DFT results

crystal  symmetry  case  method  remark  result  experiment
tungsten diselenide  #160  -  PBEsol, with HSE06's band energies  -  momentum scattering time of holes 160 fs; mobility of holes in the c direction for tetragonal, trigonal or hexagonal symmetry 230 cm²/Vs; mobility of holes along the most favourable axis, computed using full matrix elements 500 cm²/Vs; magnitude of the Seebeck coefficient at a hole concentration of 10¹⁸ cm⁻³ in that model 410 μV/K; valence-band DOS mass m*_DOS based on HSE06 band energies 0.69 m_0; in-plane (basal) mobility of electrons in a uniaxial crystal 1300 cm²/Vs  -
Zn3LuN3  #194  -  HSE06  -  volume 12.1 A^3/atom  -
CrMnLi2O4  #12  -  r2SCAN  -  ω_max(Γ) without LO-TO splitting 590 cm⁻¹; ratio of strongest-line to total infrared intensity (I_max/I_tot) 35 %; integrated intensity of the strongest infrared band 1962 km/mol per formula unit; volume-normalized sum of all IR mode intensities 78.17 km/mol per Å³; position of the strongest IR band 466 cm⁻¹  -
Pd4La3  #148  -  r2SCAN  -  theoretical density 8.51 g/cm3; formation energy with respect to competing phases 8 meV atom⁻¹; E_coh 4.88 eV atom⁻¹; D(E_F) 0.60 per eV per atom  -
AlAsO3  Pnma  start: r²SCAN, carriers: holes  G0W0@r2SCAN, with spin-orbit coupling where it matters, averaged at 300 K, over all directions  -  direction-averaged hole mass from G0W0 2.729 m_0  -
HoPtSb  F-43m  (110) surface  r2SCAN+rVV10  -  surface energy per unit area 1.50 J/m2  -
(111)-oriented TaNiO4 surface  #13  -  r2SCAN  -  surface energy per unit area 1.65 J/m2  -
ScMnGe  P-62m  -  r2SCAN+rVV10  -  site magnetic moment (max.) 3.52 μ_B; μ_0M 0.00 T; magnitude of the spin polarization at the Fermi level 0.00 %; FM stabilisation energy against the most favourable competing order -57 meV per magnetic atom  -
CoTiO3  R-3  -  r2SCAN  -  volume 10.2 A^3/atom  volume 10.27 Å³/atom (diffraction)
MoZnSrF7  #14  -  r2SCAN  -  volume 13.1 A^3/atom  -
double perovskite UNiSr2O6  -  -  r2SCAN+U  the magnetic order is undecided  site magnetic moment (max.) 1.69 μ_B; μ_0M 0.00 T; FM stabilisation energy against the most favourable competing order 0.0 meV per magnetic atom  -
ZrCo2O6  #162  -  r2SCAN  -  elastic shear modulus 107 GPa; Young modulus 278 GPa  -
BeGeP2  I-42d  -  Boltzmann equation in the hybrid HSE06  -  off-diagonal fraction κ_OD/κ_L at 300 K from phonon Boltzmann transport at the HSE06 level 0.33 %; highest-to-lowest directional ratio of lattice thermal conductivity κ_l at 300 K obtained by solving the BTE with HSE06 1.04; LTC in the most thermally resistive direction at 300 K from the phonon Boltzmann equation at the HSE06 level 69.78 W/(m·K); mean relative phonon linewidth at 300 K (BTE, HSE06) 0.20 %; Tr(κ_ph)/3 at 300 K at the HSE06 level 70.8 W/(m·K)  -
cubic perovskite PTO  -  -  r2SCAN+rVV10  -  bulk elastic modulus 198 GPa  PbTiO3 (tetragonal perovskite, P4mm): bulk modulus 88 GPa (single crystal, Brillouin light scattering)
CsBi3Se5  Pnma  (001) surface  r2SCAN+rVV10  -  surface energy per unit area 0.42 J/m2  -
MoSc2O6  #150  -  BSE on r2SCAN  -  X-ray linear dichroism (XLD) at the oxygen K edge 0.38 Mb; energy of the first O K-edge peak below the conduction band minimum (BSE) 1.6 eV  -
BaZnAsF  P4/nmm  -  HSE06  -  theoretical minimum direct band gap 1.01 eV  -
Cu2CaBaO4  #123  -  r2SCAN+U  -  mean free path at which the normalized cumulative κ_ph reaches 0.5 at 300 K in r²SCAN+U BTE calculations 9.2 nm; relative weight of four-phonon processes in the scattering of heat-conducting phonons at 300 K (r2SCAN+U Boltzmann transport) 8.8 %; normalised phonon thermal conductivity κ_ph/κ_ph,bulk at grain size d = 50 nm and T = 300 K (r2SCAN+U) 69.6 %  -
Al6C3N2  R-3m  -  r2SCAN  -  volume 11.2 A^3/atom  volume 11.08 Å³/atom (diffraction)
Nb5SiB2  I4/mcm  (114) surface  r2SCAN  -  surface energy per unit area 2.83 J/m2  -
Ca5CuSi3  P63/mcm  -  r2SCAN  -  ω_p,mid/ω_p,max (principal values) 0.54; solar absorptance of a flat surface 49 %; visible light transmittance of a film 200 nm thick 0.00 %; quasi-static Q_LSPR (−ε_1/ε_2) at 555 nm 0.00; power reflection coefficient at 555 nm 53 %; difference in %R between polarizations (λ = 555 nm) 12 points  -
GaInCu2Te4  #82  -  HSE06  -  theoretical minimum direct band gap 1.16 eV  GaInCu2Te4 (alloy, I-42d): band gap 1.27 eV (film, optical absorption)
(010)-oriented AlIn3N4 surface  #8  -  r2SCAN  -  surface energy per unit area 1.54 J/m2  -
BeAs2  I4122  -  r2SCAN's bands fitted to HSE06's (with spin-orbit coupling)  -  energy gap E_g of the band structure used, at the HSE06+SOC level 1.59 eV  -